Computed values

r2SCAN+SOC run on lithium zinc nitride (F-43m) (remark: The undoped crystal's own electrons and holes change the coefficient by 10 μV/K or more up to 10¹⁸ per cm³ at 900 K, and the second set's often at heavier doping and lower temperature too. Those values hang on the gap, and on giving electrons and holes the same relaxation time. r2SCAN usually makes a gap too narrow. HSE06 gives these bands a gap of 1.90 eV) finished: intrinsic carrier density at 600 K = 1.4e+15 cm^-3, intrinsic carrier density at 900 K = 8e+16 cm^-3
HSE06+SOC run on MgBi2Te4 (R-3m), holes finished: thermopower S with 1e+18 carriers/cm³ at 600 K = -43 uV/K, thermopower S with 1e+19 carriers/cm³ at 600 K = 219 uV/K, thermopower S with 1e+20 carriers/cm³ at 600 K = 135 uV/K, thermopower S with 1e+21 carriers/cm³ at 600 K = 88 uV/K
r2SCAN+rVV10 run on UPa3Cs4S12 (Im-3m), at 600 K finished: median mean free path of heat-carrying phonons = 6.8 nm, median heat-carrier speed = 2.4 km s⁻¹, median heat-carrier lifetime = 2.8 ps
r2SCAN+SOC run on Sc4C3 (I-43d) (remark: The undoped crystal's own electrons and holes change the coefficient by 10 μV/K or more up to 10¹⁸ per cm³ at 600 K and up to 10¹⁹ at 900 K, and the second set's often at heavier doping and lower temperature too. Those values hang on the gap, and on giving electrons and holes the same relaxation time. r2SCAN usually makes a gap too narrow. HSE06 gives these bands a gap of 1.01 eV) finished: intrinsic S at room temperature (DOS scattering model) = 668 uV/K, intrinsic S at T = 600 K (DOS scattering model) = 458 uV/K, intrinsic S at T = 900 K (DOS scattering model) = 340 uV/K
HSE06+SOC run on ZrGeTeSe3 (Cmc21), conduction electrons finished: maximum S²σ/τ at room temperature for abs(S) ≥ 100 μV/K = 7.8 ×10¹⁰ W/(m K² s)
DFT-r2SCAN run on Ca2NiPdZn (Imm2) finished: electrical resistivity at 300 K = 11.0 uOhm cm
r2SCAN+SOC run on Cs2S2O8 (P21/c), holes (remark: The holes are so heavy that they may hop rather than move in bands, which the calculation assumes) finished: maximum power factor divided by relaxation time at room temperature = 1.4 ×10¹⁰ W/(m K² s), maximum power factor divided by relaxation time at 600 K = 1.6 ×10¹⁰ W/(m K² s), maximum power factor divided by relaxation time at 900 K = 1.7 ×10¹⁰ W/(m K² s)
DFT-r2SCAN run on parkerite-type Bi2Ni3Se2 finished: atomic volume = 19.5 A^3/atom [experiment: volume = 19.37 Å³/atom (diffraction)]